compound; symmetry; case; theory; atomic volume [Å3/atom]; measured
CuPtBa₂Sb₂; P-6m2; -; DFT (r2SCAN); 29.6; -
alpha-CF₄; C2/c; at 2 GPa; PET-OMAD-S+D3(BJ) (machine-learned potential); 11.3; CF4 (C2/c) at ambient pressure: volume 13.32 Å³/atom (diffraction)